Computed values

Compound  Symmetry  Functional  Bulk elastic modulus [GPa]  measured
NbMoN2  P-6m2, No. 187  DFT (PBEsol)  355  -
In2ScAlO6  R3, No. 146  DFT (PBEsol)  181  -
Sb4SeS3I4  Pm, No. 6  SevenNet-0+D3(BJ) (machine-learned potential)  21  -
InGaAl4N6  Cm, No. 8  PET-OMat-S (machine-learned potential)  173  -
Mg6SbAs3  R-3m, No. 166  DFT (PBEsol)  48  -
InAlGaAs3  C2221  DFT (PBEsol)  65  -
ZnSiO3  C2/m  DFT (PBE)  165  ZnSiO3 (ilmenite): bulk modulus 216 GPa (K' assumed 4, static compression XRD)
LuB2C2  P4/mbm  PET-MAD-S 1.6 (machine-learned potential)  167  -
AgTePS  Cc, No. 9  DFT (PBEsol)  24  -
NaCl-type sodium hydride  -  PET-OMAD-S (machine-learned potential)  22  bulk modulus 19.4 GPa (powder, high-pressure X-ray diffraction)
Ti3Ni3O8  R-3m, No. 166  CHGNet 0.3.0 (machine-learned potential)  140  -
Ta3Nb3P4N2  P1  PET-OMat-S (machine-learned potential)  218  -